We ran DFT-PBEsol on MnCo (Pmma) and found that its volume per atom is 10 Å^3/atom.
We ran MACE-MPA-0 (machine-learned potential) on Cs2NaFeCl6 double perovskite (Fm-3m) (+0.75% shear strain between [001] and [110]) (remark: without LO-TO splitting) and found that its maximum zone-center phonon frequency (no LO-TO splitting) is 254 cm-1. Experiment gives unstrained Cs2NaFeCl6 (Fm-3m) a highest zone-centre phonon of 299.7 cm⁻¹ (single crystal, 110 K, polarised Raman scattering).
When B3 titanium(III) nitride is calculated with DFT-PBEsol, the density of states N(E) averaged over approximately E$_F$ ± 0.2 eV is 0.434 states/eV per atom, the mean Fermi velocity ⟨v$_F$⟩ is 5.055 10⁵ m/s, the G$_H$ is 84.66 GPa, the polycrystalline Young's modulus (Hill) is 224.6 GPa, the E − E$_{rocksalt}$ is 379.1 meV/atom and the ν$_{VRH}$ is 0.327. When TiN (Fm-3m) is measured, the shear modulus is 173 GPa (Brillouin scattering), the Young's modulus is 440 GPa and the Poisson's ratio is 0.22.
When ZrIrPtNi (Pmmm) is calculated with DFT-HSE06, the ΔE$_f$ is -0.9 eV per atom.
When SnGeAs$_2$ (I$\bar{4}$2d) is calculated with DFT-HSE06, the minimum optical phonon frequency ω$_{min}$ at the Γ point (imaginary modes negative) is 43.14 cm-1.
We ran PET-OMat-S (machine-learned potential) on YFe$_2$Zn (R3m) and found that its K$_0$ is 78 GPa.
We ran DFT (LDA) on MoPd$_3$ (Pmmn) and found that its volume per atom is 14 Å^3/atom.
When Cs$_2$Li$_4$Br$_5$Cl (I$\bar{4}$2m) (at 1.5 GPa) is calculated with DFT-PBEsol, the minimum optical phonon frequency ω$_{min}$ at the Γ point (imaginary modes negative) is 55.04 cm-1.
When K$_2$OsO$_2$Br$_2$Cl$_2$ (Fmmm) is calculated with DFT (LDA), the ΔE$_f$ is -1.4 eV per atom.
When Ba$_4$CaTe$_5$ (I4/mmm) is calculated with r2SCAN+SOC, the ΔE$_f$ is -2.0 eV per atom.
We ran AM05 on V$_3$B$_2$ (P4/mbm) and found that its ΔE$_f$ is -0.8 eV per atom. Measurements on V3B2 (P4/mbm) find a formation enthalpy of -72.6 kcal/mol (298 K).
We ran PBEsol on HSE06 bands + spin-orbit coupling on Zn$_2$SeTe (P$\bar{4}$m2) (+1% uniaxial strain along [001]) and found that its electron mobility averaged over all directions at 300 K is 802.0 cm² V⁻¹ s⁻¹, its μ$_n$ (∥ stress, 300 K) is 852.4 cm² V⁻¹ s⁻¹, its μ$_n$ (⊥ stress, avg., 300 K) is 776.8 cm² V⁻¹ s⁻¹, its orientation-averaged mobility of holes at 300 K is 151.0 cm² V⁻¹ s⁻¹, its hole mobility along the stress direction at 300 K is 100.6 cm² V⁻¹ s⁻¹ and its average μ$_h$ normal to the stress axis at 300 K is 176.1 cm² V⁻¹ s⁻¹.
When Sr$_4$SnTe$_5$ (R$\bar{3}$m) is calculated with DFT-r2SCAN (remark: without LO-TO splitting), the maximum zone-center phonon frequency (no LO-TO splitting) is 161 cm-1.
We ran DFT-r2SCAN on Nb3VC2N2 (Pmm2) and found that its volume per atom is 11 Å^3/atom.
When KCuC$_2$ (P4/mmm) is calculated with DFT-PBEsol, the low-frequency dielectric constant is 7.
We ran DFT-r2SCAN on monoclinic nickel diphosphide (+3% biaxial strain in the (010) plane, other dimensions held) and found that its average nearest-neighbor distance is 2.217 Å, its minimum first-shell coordination distance d$_{min}$ of P is 2.217 Å and its longest P bond length in the first coordination shell is 2.260 Å.
We ran DFT-HSE06 on AlLaPt (P4/nmm) and found that its calculated E$_g$ is 0.0 eV.
We ran HSE06+D3 on O1-nickel(IV) oxide (+1.2% shear strain between [1-100] and [0001]) and found that its calculated E$_g$^dir is 2.843 eV, its E$_{strain}$ is 0.047 meV/atom and its σ$_{shear}$ is -0.015 GPa.
When Mg$_6$InAl (P4/mmm) is calculated with optB88-vdW, the ΔE$_f$ is -0.1 eV per atom.
We ran DFT-HSE06 on In$_4$As$_3$Sb (Pmm2) and found that its ΔE$_f$ is -0.3 eV per atom.
When InPbI$_2$Br (Cm) is calculated with DFT-r2SCAN, the minimum optical phonon frequency ω$_{min}$ at the Γ point (imaginary modes negative) is 11.16 cm-1, the average high-frequency dielectric constant is 5.747 and the direction-averaged n(0) is 2.397.
When Y6Zn2Al3In (I4mm) is calculated with PET-OMat-S (machine-learned potential), the ΔE$_f$ is -0.4 eV per atom.
When SrSiN$_2$ (I$\bar{4}$2d) is calculated with DFT-PBEsol, the elastic-constant Debye temperature T$_D$ is 559.7 K.
When Mg$_3$Hf$_2$ZrPd$_6$ (Immm) is calculated with DFT-HSE06, the ΔE$_f$ is -0.8 eV per atom.